First-principles data

GeSb4Se4 (P-3m1) by LDA => energy of formation -0.17 eV per atom
LaPtAs (I4_1md) by r²SCAN+SOC (remark: doubtful: it includes the strain energy of another functional's geometry) => energy of formation -1.43 eV per atom
Sr2Ir2CuSi3 (Amm2) by r2SCAN => energy of formation -0.72 eV per atom
Ba2CaTaO6 (C2/m) by HSE06 (remark: doubtful: it includes the strain energy of another functional's geometry) => energy of formation -2.79 eV per atom
Bi2Te3 (dibismuth tritelluride) (Pnma) by r²SCAN+D3(BJ) => energy of formation -0.22 eV per atom [experiment: Bi2Te3 (R-3m): formation enthalpy = -79.1 kJ/mol, or -0.164 eV per atom (at 298 K, by electromotive force measurements)]
RuRhPt2Al4 (P4mm) by PBEsol => energy of formation -0.94 eV per atom
SnSi3As4S4 (P1) by vdW-DF2 => energy of formation -0.28 eV per atom
Y4BSe2S (Cmmm) by r²SCAN+SOC => energy of formation -1.74 eV per atom